Computed values

With HSE06 hybrid DFT, we obtain for As2 Be1 Si5 (P-4m2, no. 115) a computed band gap of 1.19 eV.
Calculations on Mo1 Nb2 O8 (Cmcm, no. 63) with HSE06 hybrid DFT yield a computed band gap of 2.34 eV.
Calculations on Ag1 Dy1 S2 (R-3m, no. 166) with HSE06 hybrid DFT (remark: 4f levels left out) yield a computed band gap of 3.14 eV.
With r²SCANh, we obtain for Ca1 Co1 I4 Sb1 Sc2 (R3m, no. 160) a computed band gap of 1.43 eV.
Calculations on Cu1 S3 V1 (C2221, no. 20) with HSE06 with spin-orbit coupling yield a computed band gap of 1.23 eV.
Calculations on Ta2WMo2O14 (P1) with HSE06 hybrid DFT yield a computed band gap of 3.86 eV.
Calculations on Ca1 Cu2 Ge1 S4 (I-42m, no. 121) with r²SCANh yield a computed band gap of 2.36 eV.
With HSE06 hybrid DFT, we obtain for Gd3 Mg2 N1 O11 Si3 (F222, no. 22) a computed band gap of 2.26 eV.
Calculations on Cl2 Ge1 Mo2 Te4 (P-3m1, no. 164) with HSE06 hybrid DFT yield a computed band gap of 1.23 eV.
Calculations on Cu3 S2 Te2 V1 (Cmm2, no. 35) with HSE06 hybrid DFT yield a computed band gap of 1.24 eV.
With HSE06 hybrid DFT, we obtain for Ca2 Se1 Te1 (R-3m, no. 166) a computed band gap of 2.31 eV.
Calculations on Ag2 Al3 Au4 Ga3 O12 (C2/m, no. 12) with HSE06 hybrid DFT yield a computed band gap of 1.84 eV.
Calculations on Ag14 Ga6 In7 O28 Tl1 (P-3, no. 147) with r²SCANh yield a computed band gap of 1.48 eV.
Calculations on Ge2 Rh2 Th1 (I4/mmm, no. 139) with HSE06 hybrid DFT yield a computed band gap of 0.00 eV.
With HSE06 hybrid DFT, we obtain for Ga2BAs3 (Cmc21) a computed band gap of 1.52 eV.
Calculations on Bi3B5O12 (Pnma) with HSE06+D3 yield a computed band gap of 4.80 eV.
Calculations on Fe8 O48 Sb1 Y23 (P1, no. 1) with r²SCANh yield a computed band gap of 2.62 eV.
In the lab, Ba1 O6 Ta2 (orthorhombic) shows a band gap of 4.1 eV. Calculations on Ba1 O6 Ta2 (P4/mmm, no. 123) with HSE06 hybrid DFT yield a computed band gap of 3.66 eV.
Calculations on Al11 Cu12 S12 Te12 Tl1 (P1, no. 1) with B3LYP yield a computed band gap of 1.26 eV.
With r²SCANh, we obtain for Be1 Te2 Zn1 (I-42d, no. 122) a computed band gap of 2.88 eV.
In the lab, Ga2 Mn1 Se4 (I-4) shows a band gap of 2.67 eV (defective chalcopyrite, single crystal, 0 K, temperature-dependent optical absorption). With r²SCAN+rVV10, we obtain for Ga2 Mn1 Se4 (I-4, no. 82) a computed band gap of 2.08 eV.
With r²SCANh, we obtain for Be1 Mo1 O4 (I-4, no. 82) a computed band gap of 5.41 eV.
Calculations on Ag1 Cu1 Si1 Sr1 Te4 (I-4, no. 82) with HSE06+D3 yield a computed band gap of 0.78 eV.
Calculations on K1 Mo6 S10 Se2 (P-1, no. 2) with revTPSS yield a computed band gap of 0.00 eV.